Simulation summary

According to r2SCAN+rVV10, Sn3AsTe2 (C2/c) has a volume of 28.6 Å³/atom. At the r2SCAN+rVV10 level, C$_4$H$_3$FN$_2$O$_2$ (P2$_1$/c) shows a volume of 9.3 Å³/atom. Experimentally, C4H3FN2O2 (P21/c) has a volume of 9.81 Å³/atom (150 K, diffraction). At the r2SCAN meta-GGA level, La$_2$Cu$_7$Ga$_3$ (P2/m) shows a volume of 16.4 Å³/atom. According to r2SCAN meta-GGA, BaCeTcN$_4$ (P2$_1$/m) has a volume of 18.2 Å³/atom. At the r2SCAN meta-GGA level, Cs$_2$RbNpO$_5$ (Immm) shows a volume of 21.6 Å³/atom. At the r2SCAN meta-GGA level, CsGdO2 (R-3m) shows a volume of 19.1 Å³/atom. According to r2SCAN meta-GGA, MgPd$_2$ (I4/mmm) has a volume of 15.3 Å³/atom. According to r2SCAN+rVV10, CsHfCl$_5$ (Immm) has a volume of 30.2 Å³/atom.